Computed values

[PBE0] Ge₅Si₃ (space group P3m1, No. 156), uniaxial [11̄00] strain of +1.6%, laterally clamped: theoretical lowest direct bandgap = 1.520 eV
[HSE06@PBE] Ga₄Te₃Se (space group P3m1, No. 156), under biaxial strain of +2.25% in the (0001) plane, other dimensions fixed (remark: doubtful: the step to a band edge, which was taken from another method's bands, may not hold here): theoretical lowest direct bandgap = 0.281 eV
[LAK] protactinium(V) oxybromide (space group C2/m, No. 12), under +3.6% shear between [100] and [010] (remark: doubtful): hole effective mass m_h* harmonically averaged over directions = 2.108 m0
[PET-MAD-S 1.6 (machine-learned potential)] LaSc2F9 (space group Cmmm): ΔH_f = -4.23 eV per atom
[GGA-PBEsol] MnS (space group Fm-3m) (remark: not the ground state; without LO-TO splitting): highest phonon wavenumber at q = 0 (without LO–TO splitting) = 259 1/cm [observed: highest zone-centre phonon = 185 cm⁻¹ (rock salt, infrared reflectance)]
[GGA-PBE] HfZr₂TiO₈ (space group P4̄2m, No. 111), -1.5% (001) biaxial strain: lattice strain perpendicular to the (001) planes = 1.312 %
[LDA (VWN)] Heusler YAu₂In: density of states within about 0.2 eV of the Fermi energy = 0.428 states/eV per atom, mean Fermi velocity ⟨v_F⟩ = 8.359 10⁵ m/s
[GGA-PBE] PbBi (space group Pm-3m): density of states within about 0.2 eV of the Fermi energy = 0.620 states/eV per atom, mean Fermi velocity ⟨v_F⟩ = 11.09 10⁵ m/s
[GGA-PBEsol] Mo (space group Im-3m): bulk modulus = 280 GPa [observed: bulk modulus = 261 GPa (fiber)]
[GGA-PBE] MgCd₂Zn₃O₆ (space group C222, No. 21), +1% (010) biaxial strain (remark: doubtful: the differences between the cells may be largely numerical noise or rounding): m_e* = 0.12 m0
[GGA-PBE] Ti₂Pt₂GeSi (space group R3m, No. 160): ΔH_f = -0.89 eV per atom
[rSCAN] KNiF3 (space group P4/mmm), at 1.5 GPa: total magnetic moment per atom = 0.00 μB per atom
[r²SCAN] Ag₃Pd₃Sn₂ (space group P6̄m2, No. 187): theoretical band-gap energy = 0.00 eV
[PET-MAD-S 1.6 (machine-learned potential)] Cs₂CdPbH₆ (space group Fm3̄m, No. 225) (remark: without LO-TO splitting): highest phonon wavenumber at q = 0 (without LO–TO splitting) = 940 1/cm
[PBE+D3(BJ)] LiBiSCl₂ (space group Cmcm, No. 63): theoretical lowest direct bandgap = 2.489 eV
[PBE+U] ilmenite-type nickel titanium trioxide: maximum spin magnetic moment on a single atom = 1.743 μ_B [observed: ordered moment = 2.2 μB (trigonal, for Ni, 4.2 K)]
[GGA-PBE] InGaS₃ (space group R3c, No. 161): bulk modulus = 69 GPa
[WC] InAlO3 (space group R3): theoretical lowest direct bandgap = 2.710 eV
[GGA-PBEsol] Li₂BiNbO₆ (space group R3, No. 146), under uniaxial strain of +0.5% in the [0001] direction: unit cell dimension a = 5.214 Å, lattice parameter c = 14.08 Å, crystallographic density D_x = 6.190 g/cc, mean distance to the closest neighbouring atom = 1.970 Å, minimum first-shell coordination distance d_min of O = 1.927 Å, longest O–neighbour distance in the first coordination sphere = 2.355 Å
[EAM (force field)] alpha-zirconium (space group P6₃/mmc, No. 194), under uniaxial strain of +2% in the [112̄0] direction: lowest zone-center optical phonon frequency (negative if imaginary) = 86.35 1/cm
[GGA-PBEsol] Al3As2Sb (space group P3m1): elastic constant C13 = 34.50 GPa, elastic constant C33 = 126.9 GPa, elastic constant C44 = 30.39 GPa, Poisson's ratio (Voigt–Reuss–Hill average) = 0.270, empirically predicted hardness H_V = 5.256 GPa, polycrystalline longitudinal sound velocity = 5.321 km s⁻¹
[revPBE] cerium monosulfide (space group Fm3̄m, No. 225), same cell size and shape as LaS (remark: doubtful): density of states within about 0.2 eV of the Fermi energy = 3.621 states/eV per atom, electron spin polarization in an energy window around E_F = 75.52 %
[GGA-PBE] PtCu₂ (space group I4/mmm, No. 139) (remark: doubtful: it includes the strain energy of another functional's geometry): ΔH_f = -0.09 eV per atom
[GGA-PBE] LaLuAl₂O₆ (space group I4̄2m, No. 121) (remark: doubtful: it includes the strain energy of another functional's geometry): ΔH_f = -3.20 eV per atom
[PBE+D3(BJ)] W₄SeS₇ (space group R3m, No. 160), under biaxial strain of +1% in the (0001) plane, other dimensions fixed (remark: without LO-TO splitting): highest phonon wavenumber at q = 0 (without LO–TO splitting) = 422 1/cm
[GGA-PBEsol] Zr2Au2In (space group P4/mbm): ΔH_f = -0.55 eV per atom
[PET-MAD-S 1.6 (machine-learned potential)] BaNiS2 (space group P4/nmm), +2% uniaxial strain along [001]: strain energy E_s = 2.286 meV/atom, axial stress under uniaxial loading (tensile positive) = 1.636 GPa
[GGA-PBE] lanthanum zinc titanate (space group R3̄, No. 148), -3% (0001) biaxial strain: theoretical band-gap energy = 3.03 eV [observed: unstrained La2ZnTiO6 (P21/c): band gap = 3.9 eV (powder, diffuse reflectance)]
[mBJ] SrFe2HfO6 (space group R3): total magnetic moment per atom = 0.00 μB per atom
[GGA-PBE] shandite Co₃Sn₂S₂: total magnetic moment per atom = 0.14 μB per atom [observed: saturation moment per atom = 0.1314 μB (single crystal, magnetisation)]
[PBE+D3(BJ)] MoReS4 (space group P-6m2), at 4 GPa: volumetric change = -5.830 %
[PBE+D3(BJ)] Mo₂ReS₅Se (space group P3m1, No. 156): unit cell dimension a = 3.189 Å, lattice parameter c = 17.93 Å, crystallographic density D_x = 6.491 g/cc, mean distance to the closest neighbouring atom = 2.411 Å, minimum first-shell coordination distance d_min of Se = 2.519 Å, longest Se–neighbour distance in the first coordination sphere = 2.519 Å